First-principles data

formula & space group & system & theory & remark & result \\
\hline
Ba$_3$Ga$_4$O$_9$(001) slab & P$\bar{1}$, #2 & - & r²SCAN & - & surface formation energy 0.81 J/m² \\
Sc$_3$MgRu$_2$ & P4/mmm, #123 & - & r²SCAN & - & crystal elongation from the Wulff construction 1; flatness of the minimum-surface-energy crystal shape 1.8; proportion of the equilibrium particle surface occupied by the dominant facet type 45 %; weighted surface energy of the Wulff shape 1.293 J/m²; formation energy at a particle size of 5 nm -0.278 eV/atom; sphericity (Wulff construction) 0.86 \\
Pb$_9$Zr$_4$Ti$_3$O$_{24}$ & I4mm, #107 & NM calculation & r²SCANh & - & atomic volume 13.9 Å3/atom \\
UNbC$_2$ & R$\bar{3}$m, #166 & neutral carbon monovacancy ($\mathrm{V_{C}}$), in the carbon-rich limit & r²SCAN & - & formation enthalpy 1.59 eV \\
Ta$_8$Nb$_8$C$_6$F & P3m1, #156 & NM calculation & r²SCAN & - & atomic volume 14.5 Å3/atom \\
ScW$_2$(331) slab & Fd$\bar{3}$m, #227 & - & r²SCAN & - & work function Φ 3.57 eV \\
Ti$_{15}$OsS$_{32}$ & Cm, #8 & - & r²SCAN & - & G 31 GPa; modulus of elasticity in tension 78 GPa \\
Hf2Ti2N3 & C2/m & (31-1) surface & r²SCAN & on (31−1), next to Hf & energy barrier for H$_2$O dissociation from the molecularly adsorbed state (r²SCAN) 0.25 eV; r²SCAN transition state energy for dissociative chemisorption of H$_2$O -0.565 eV \\
Bi4MoSi5O18 & Pm & - & HSE06 & - & calculated E$_{gap}$ 3.12 eV \\
CoGaGe(100) slab & P2$_1$/m, #11 & sites: 1 & RPA, on RPBE's structures & - & ΔE_H* (RPA) 0.04 eV; adsorption energy of CO in the random phase approximation -0.56 eV; atomic hydrogen adsorption energy minus CO adsorption energy within the random-phase approximation (RPA) 0.59 eV \\
ErSi & Pnma, #62 & - & r²SCAN & - & G 74 GPa; modulus of elasticity in tension 178 GPa \\
ordered W$_{0.6875}$Mo$_{0.3125}$ & Pm, #6 & pH: 7 & a Pourbaix diagram (r²SCAN, with tabulated energies of ions and oxides) & - & aqueous decomposition free energy ΔG$_{pbx}$ at 0 V and pH 7 0.76 eV/atom; atomic fraction lost to dissolution or gas evolution at pH 7 and 0 V (excluding O and H) 69 %; volume ratio of oxygen-containing solid products to the parent phase at pH 7 and 0 V 0.6 \\
Zn8Sc15RhO32 & R-3m & - & HSE06 & - & atomic volume 11.8 Å3/atom \\
Mn$_5$Al & Cmmm, #65 & NM calculation & r²SCAN & - & atomic volume 10.9 Å3/atom \\
GdIr2Ga2 & P4/nmm & - & r²SCAN & the magnetic order is undecided & net spin moment 0.00 Bohr magnetons per atom \\
Pr$_4$Rh$_7$Sb$_6$ & Im$\bar{3}$m, #229 & - & r²SCAN & - & volumetric mass density 9.40 g/cm^3; signed distance to the hull of all other phases (positive above) 26 meV per atom; total DOS at the Fermi energy 0.52 per eV per atom \\
alpha-AgVO3 & C2/c & - & a fit to the RPA's screening (on r²SCAN's bands) & - & reciprocal screening length 1.32 Å⁻¹ \\
Ba$_6$Bi$_3$O$_2$(001) slab & I4/mmm, #139 & - & r²SCAN+rVV10 & - & surface formation energy 0.32 J/m² \\
Au$_4$Sn & C2/m, #12 & - & r²SCAN+rVV10 & - & atomic volume 18.3 Å3/atom \\
Fe2TiSi & Fm-3m & - & r²SCAN+rVV10 & - & volumetric mass density 6.98 g/cm^3; signed distance to the hull of all other phases (positive above) -49 meV per atom; cohesive energy (E$_{coh}$) 5.44 eV/atom \\
Ag$_5$TlIn$_7$ & Imm2, #44 & - & r²SCAN & - & atomic volume 22.4 Å3/atom \\
Th$_2$HTe$_3$ & Pnma, #62 & - & r²SCAN & - & G 35 GPa; modulus of elasticity in tension 91 GPa \\
Mn$_2$TaSe$_6$ & P$\bar{3}$1m, #162 & - & r²SCAN & - & volumetric mass density 6.10 g/cm^3; signed distance to the hull of all other phases (positive above) 27 meV per atom; cohesive energy (E$_{coh}$) 4.03 eV/atom; total DOS at the Fermi energy 0.38 per eV per atom \\
La$_2$Co$_2$Ga & Immm, #71 & - & r²SCAN & - & formation energy from the elements -0.20 eV/atom \\
YAlO$_3$ & Pnma, #62 & ion: Cr3+, site: Al & NEVPT2 & - & position of the Cr³⁺ ⁴T_2 absorption band 2.45 eV; ⁴A2→⁴T1(F) transition energy of Cr³⁺ 3.51 eV \\
Ca$_3$Ni$_4$Ge$_4$(510) slab & Immm, #71 & NM calculation & r²SCAN & - & work function Φ 3.19 eV \\
Cu2HgGeSeS3 & Pmn21 & - & r²SCAN & - & net spin moment 0.00 Bohr magnetons per atom \\
ScHf$_2$N$_3$(10$\bar{1}$2) slab & P$\bar{3}$m1, #164 & - & the study of adsorption in HSE06+D4 (starting from r²SCAN's structures) & - & HSE06+D4 adsorption energy of hydrogen -0.64 eV \\
SrGa$_2$B$_2$O$_7$(111) slab & Cmcm, #63 & - & r²SCAN+rVV10 & - & surface formation energy 1.27 J/m² \\
MgAl$_2$GeN$_4$ & I$\bar{4}$2m, #121 & - & a hybrid's calculation of manganese's light (HSE06 ΔSCF on r²SCAN+U's structure, scaled to measurement) & - & emission energy E$_{em}$ of Mn²⁺ 2.039 eV \\
SrPtTeO$_6$ & P312, #149 & - & r²SCAN & - & formation energy from the elements -1.57 eV/atom \\
MgHfO$_3$(0001) slab & R$\bar{3}$, #148 & - & r²SCAN & - & surface formation energy 1.07 J/m² \\